eta-Sn$_4$Au in Ccce was studied in HSE06, where its N(E) within ~0.2 eV of E$_F$ equals 0.385 states/eV per atom.
Ga6P3Sb2As in Cm was studied in LDA, where its mean atomic volume equals 22.6 Å³/atom.
Within M06-SX, Cd2Zn2STe3 in Pm is found to have a computed minimum direct band gap of 0.911 eV.
Within PBEsol, orthorhombic copper bismuth titanium sulfide (CuBiTiS$_4$) in Imma (on the lattice of CuBiHfS4) is found to have a lowest zone-center optical phonon frequency (negative if imaginary) of -66.21 cm^-1.
tetragonal Bi$_2$O$_2$Te in I4/mmm (+3% uniaxial strain along [001], other dimensions held) was studied in PET-MAD-S 1.6 (machine-learned potential), where its strain energy equals 5.507 meV atom⁻¹ and its longitudinal stress in uniaxial tension (+) or compression (−) equals 2.846 GPa.
trigonal indium aluminum molybdenum oxide (InAlMo$_2$O$_8$) in P$\bar{3}$m1 was studied in PBEsol, where its bulk elastic modulus equals 45 GPa.
Within rev-vdW-DF2, tetragonal CdPb$_2$SSe$_2$ in I4mm is found to have a N(E) within ~0.2 eV of E$_F$ of 0.073 states/eV per atom.
monoclinic lithium lutetium tantalum oxide (LiLu$_2$TaO$_6$) in P2$_1$/c was studied in HSE06+BSE (remark: doubtful), where its E$_b$ (lowest direct exciton) equals 0.924 eV, its spectral position of the lowest-energy bright exciton equals 5.100 eV and its BSE refractive index at 589 nm equals 2.140.
Within optB88-vdW, In4AsBi3 in P-43m is found to have a mean atomic volume of 37.9 Å³/atom.
Within r²SCAN, cubic CrNi$_5$ intermetallic in F$\bar{4}$3m (remark: not the ground state) is found to have a net magnetic moment μ of 1.16 μB per atom.
Within SevenNet-l3i5 (machine-learned potential), ZrNbAl6 in C2/m is found to have a formation energy from the elements of -0.46 eV atom⁻¹.
Within LDA, tetragonal strontium ruthenium rhodium silicide (SrRuRhSi$_2$) in I$\bar{4}$m2 is found to have a computed band gap of 0.00 eV.
orthorhombic scandium gallium oxide (Sc$_3$GaO) in Pmmm was studied in MS2, where its mean atomic volume equals 16.9 Å³/atom.
orthorhombic aluminum telluride (Al$_2$Te$_5$) in Cmc2$_1$ (+2% biaxial strain in the (001) plane, other dimensions held) was studied in r2SCAN+D3(BJ), where its computed band gap equals 1.32 eV.
Within r2SCAN+D3(BJ)+SOC, rhombohedral Ga$_2$In$_3$P$_3$Sb$_2$ in R3m (remark: doubtful: it includes the strain energy of another functional's geometry) is found to have a formation energy from the elements of -0.22 eV atom⁻¹.
Within rev-vdW-DF2, FeIr4Ge3 in P4/mmm (remark: doubtful: it includes the strain energy of another functional's geometry) is found to have a formation energy from the elements of 0.03 eV atom⁻¹.
Within PBEsol, rhombohedral potassium ruthenium fluoride (KRuF$_6$) in R$\bar{3}$ is found to have a formation energy from the elements of -2.14 eV atom⁻¹.
rhombohedral barium lead fluoride (BaPbF$_6$) in R$\bar{3}$ (+6.75% shear strain between [1-100] and [0001]) was studied in r²SCAN, where its mean nearest-neighbour distance equals 2.166 angstrom, its distance from barium to the closest atom in its first coordination shell equals 2.786 angstrom and its longest center-to-vertex distance in the Ba coordination polyhedron equals 2.969 angstrom.
trigonal WNbSSe$_3$ in P3m1 was studied in optPBE-vdW (remark: without LO-TO splitting), where its highest phonon wavenumber at q = 0 (without LO–TO splitting) equals 382 cm^-1.
Within r²SCAN, orthorhombic barium zinc tin germanide (BaZn$_2$SnGe) in Imm2 is found to have a density of 6.411 g/cm^3, a mean nearest-neighbour distance of 2.802 angstrom, an a-axis length of 4.634 angstrom, a b-axis length of 4.685 angstrom, a lattice constant c of 10.96 angstrom and an average distance from the Sn site to its 4 nearest neighbors of 2.753 angstrom.
orthorhombic SiSn in Pmna was studied in PBEsol (remark: without LO-TO splitting), where its highest phonon wavenumber at q = 0 (without LO–TO splitting) equals 459 cm^-1.
Within MACE-MPA-0 (machine-learned potential), tetragonal Mg$_2$WAu$_3$ intermetallic in P4/mmm is found to have a formation energy from the elements of -0.14 eV atom⁻¹.
Within r²SCAN, CaO in F-43m is found to have a mean atomic volume of 17.9 Å³/atom. In experiments on CaO (Fm-3m), the volume is 13.92 Å³/atom (300 K, diffraction).
hexagonal palladium tungsten phosphide (PdWP$_2$) in P6$_3$/mmc was studied in SOGGA, where its N(E) within ~0.2 eV of E$_F$ equals 0.235 states/eV per atom.